{"compound": "rock-salt LaSe", "space_group": "Fm-3m", "observed": "volume 27.82 Å³/atom (diffraction)", "method": "PBEsol", "cell volume per atom [Å3/atom]": 27}
{"compound": "KMgBi", "space_group": "P4/nmm", "method": "PBEsol", "cell volume per atom [Å3/atom]": 33}